{"formula": "Ca₂O₆SnZr", "sg": "Fm3̄m", "case": "15 GPa", "xc": "GGA-PBEsol", "average volume per atom [A^3/atom]": 12.4}
{"formula": "Co₃FeMnNi₃", "sg": "P4mm", "case": "+4.5% axial strain in the [001] direction", "xc": "WC", "total magnetic moment per atom [μB per atom]": 1.33}
{"formula": "GeSb₂Se₄", "case": "free-standing 2D crystal, under an in-plane biaxial strain of -1%", "xc": "rev-vdW-DF2", "calculated lowest direct bandgap [eV]": 0.466}
{"formula": "In3Al3N4P2", "sg": "Cm", "xc": "PET-OMat-S (machine-learned potential)", "G_Hill [GPa]": 41.64, "Hill-averaged Young's modulus [GPa]": 110.7, "VRH Poisson's ratio": 0.329, "estimated Vickers hardness (empirical correlation) [GPa]": 6.288, "polycrystalline longitudinal sound velocity [km/s]": 5.883, "isotropic aggregate VS [km/s]": 2.971}
{"formula": "MoS₈Sn₂W", "sg": "Pmm2", "case": "+3% axial strain in the [100] direction", "xc": "PBE+D3(BJ)", "average volume per atom [A^3/atom]": 19.9}
{"formula": "hcp zinc", "xc": "GGA-PBE", "average volume per atom [A^3/atom]": 15.3, "experimental value": "volume = 15.21 Å³/atom (diffraction)"}
{"formula": "CoNi₃Si₄Ti₄", "sg": "Pm", "case": "+2% (001) biaxial strain", "xc": "GGA-PBE", "average volume per atom [A^3/atom]": 13.5}
{"formula": "ReAsBr", "sg": "P-6m2", "case": "on the lattice of RePBr", "xc": "rVV10", "density of electronic states g(E) within roughly 0.2 eV on either side of the Fermi level [states/eV per atom]": 0.930, "spin polarization near EF [%]": 12.19, "largest atomic spin magnetic moment [μ_B]": 0.415}
{"formula": "YLuO3", "sg": "R32", "xc": "MACE-MPA-0+D3(BJ) (machine-learned potential)", "bulk modulus B [GPa]": 149}
{"formula": "rutile MgF2", "sg": "P42/mnm", "xc": "GGA-PBEsol", "a-axis lattice constant [angstrom]": 4.625, "lattice constant c [angstrom]": 3.055, "volumetric mass density [g/cm^3]": 3.166, "mean distance to the closest neighbouring atom [angstrom]": 1.984, "experimental value": "a = 4.623, c = 3.052 Å (rutile, single crystal, 298 K, single-crystal X-ray diffraction), density = 3.18 g/cm³ (Irtran-1)"}
{"formula": "rock salt magnesium telluride", "xc": "GGA-PBEsol", "calculated energy gap [eV]": 0.43, "experimental value": "MgTe (phase not stated): band gap = 3.6 eV"}
{"formula": "GeS₄Sn", "sg": "P3̄m1", "case": "lattice parameters set to SnGeSe₄ values", "xc": "optB86b-vdW", "remark": "doubtful: the gap is so narrow that the bands may be crossed or inverted", "calculated lowest direct bandgap [eV]": 0.022}
{"formula": "Co2SnWO7", "sg": "Cm", "xc": "PBE+U", "largest atomic spin magnetic moment [μ_B]": 2.621}
{"formula": "AlBN₃Sc", "sg": "P3m1", "xc": "PET-OMat-S (machine-learned potential)", "remark": "without LO-TO splitting", "highest Γ-point phonon frequency [cm⁻¹]": 1157}
{"formula": "Cl₃K₂Na", "sg": "I4/mmm", "xc": "r²SCAN", "calculated lowest direct bandgap [eV]": 5.570}
{"formula": "Ta4Se7S", "sg": "Cm", "xc": "PBE+D3(BJ)", "average volume per atom [A^3/atom]": 21.2}